Calculated properties

## LiRhSi₂O₆ (space group C2/c)
r²SCAN results
crystallographic density Dx: 4.17 g/cm^3
energy relative to competing phases: 31 meV/atom
energy of cohesion: 5.71 eV per atom

## LiBaAl₃N₄ (space group P-1)
r²SCAN results
E_f: -1.30 eV per atom

## Be₂TeSe (space group R3m), Hᵢ defect
r2SCAN, against HSE06's band edges results
donor ionisation energy (EC − ED): 1.98 eV
EA − EV: 0.54 eV
trap depth of the deepest defect level, relative to the nearest band edge: 0.54 eV
E_f(H_i⁺, EF = E_VBM): 1.69 eV

## Rb₂MgSnSe₄ (space group I-42m)
r2SCAN+rVV10 results
shear modulus: 15 GPa
Young's modulus E: 38 GPa

## Rb8Zn4Ge4O15(O2) (space group P21)
r²SCAN results
shear modulus: 25 GPa
Young's modulus E: 65 GPa

## Ba₂Mg₂Zn₂B₃As₄N₃ (space group P321), V_As× defect, As-rich growth conditions
r²SCAN results
ΔEf: 3.68 eV

## Gd₁₅CuO₂₄ (space group R-3)
r²SCAN results
largest local moment: 6.85 Bohr magnetons
saturation magnetization: 0.00 T
ferromagnetic stabilization energy relative to the lowest competing magnetic order: -9 meV per magnetic atom

## Ca₂Rh₂In(11-1) slab (space group C2/c)
RPBE results
N adsorption energy (RPBE): -0.05 eV

## Ba₂AcSF₅ (space group P4/nmm), Heᵢ defect
r²SCAN results
binding energy of a single interstitial He atom: -0.12 eV
lattice volume expansion due to a single helium interstitial: 1.2 Å^3
difference in total cell magnetic moment (with minus without one interstitial He atom): 0.00 Bohr magnetons

## NaInSe₂ (space group R-3m)
r2SCAN+rVV10 results
shear modulus: 29 GPa
Young's modulus E: 71 GPa

## BaIrSb2 (space group Cmcm), (010) surface
r2SCAN+rVV10 results
electron work function: 4.51 eV

## Ti₄Al₃Si (space group P4/mmm)
r²SCAN results
total magnetic moment per atom: 0.00 μ_B/atom

## Pd4SiSb7 (space group R3)
r²SCAN results
total magnetic moment per atom: 0.00 μ_B/atom

## Ti₁₆WRu₁₅ (space group Fm-3m)
r²SCAN results
crystallographic density Dx: 8.83 g/cm^3
energy relative to competing phases: 7 meV/atom
energy of cohesion: 6.33 eV per atom
density of states at the Fermi level: 0.25 per eV per atom

## Ba₄TaN₄ (space group P-1)
r²SCAN results
crystallographic density Dx: 6.27 g/cm^3
energy relative to competing phases: 5 meV/atom
energy of cohesion: 4.98 eV per atom

## RaHfS₃ (space group I4/mcm)
HSE06 results
calculated min. direct gap: 1.85 eV

## GaAlAs₂ (space group Pna2₁)
a search for surface states (r2SCAN) results
remark: may differ on a face or cut of like energy
calculated energy depth to which empty surface states extend into the bandgap: 0.16 eV
calculated energy by which filled surface states extend into the bandgap: 0.00 eV
calculated part of the energy gap Eg taken up by surface states: 0.16 eV

## BaYAgS₃ (space group Cmcm)
r2SCAN+rVV10 results
mean atomic volume: 24.0 Å3/atom

## Li2MgMn3O8 (space group P4332)
r²SCAN results
E_f: -2.31 eV per atom

## Hf₃BN (space group P2₁/m)
r²SCAN results
total magnetic moment per atom: 0.00 μ_B/atom

## CuO₂ (space group Pbca)
r2SCAN+U+rVV10 results
crystallographic density Dx: 5.51 g/cm^3
energy relative to competing phases: 128 meV/atom

## La₆TcO₁₂(21-31) slab (space group R-3)
r²SCAN results
surface energy: 0.66 J/m2

## olivine-type Ca₂SiS₄, site: Ca1
r2SCAN+U ΔSCF, scaled to measurement results
estimated lowest 4f→5d absorption energy of Ce³⁺: 2.63 eV

## ω-FeCu₂Al₇
r²SCAN results
crystallographic density Dx: 4.29 g/cm^3
energy relative to competing phases: 9 meV/atom
energy of cohesion: 3.97 eV per atom
density of states at the Fermi level: 0.24 per eV per atom
lab value: density 4.3 g/cm³ (tetragonal, β(FeCu))

## RbY3In2Se6 (space group P-1)
HSE06 results
calculated VBM–CBM gap: 1.72 eV

## SrLa₂Sc₂Al₂SiO₁₂ (space group I4₁/acd)
an estimate of Ce³⁺'s light (r2SCAN+U ΔSCF and a learned potential's force constants, scaled to measurement) results
estimated Ce³⁺ 5d–4f photoluminescence (PL) energy: 2.26 eV

## CoCu₂₁Ge₃ (space group Cmcm)
r²SCAN results
B0: 153 GPa

## ZnBe₃Te₄ (space group P-43m)
r2SCANh results
calculated min. direct gap: 2.77 eV
calculated energy gap including spin-orbit interaction: 2.47 eV
crystallographic density Dx: 5.21 g/cm^3
energy relative to competing phases: 19 meV/atom

## NaBiS2 (space group I41/amd)
HSE06 with spin-orbit coupling results
calculated VBM–CBM gap: 0.29 eV
lab value: NaBiS2 (alloy, Fm-3m): band gap 1.4 eV (nanostructure, optical absorption)

## Mg₃(AsO₄)₂ (space group P4₃32), ion: Cu, by: interstitial, directions: 1
HSE06 (on a learned potential's structures, which DFT didn't relax again where its forces were small, with any size correction from that potential's own relaxations, and in HSE06's lattice) results
remark: here with no correction for the supercell's size
HSE06-calculated migration energy Em of Cu_i along the easiest route: 1.28 eV

## V₂W₃O₁₄ (space group Cm)
DD-RSH-CAM with spin-orbit coupling results
calculated VBM–CBM gap: 3.58 eV

## PtTi₅O₁₂ (space group F222)
r2SCAN+U results
total magnetic moment per atom: 0.00 μ_B/atom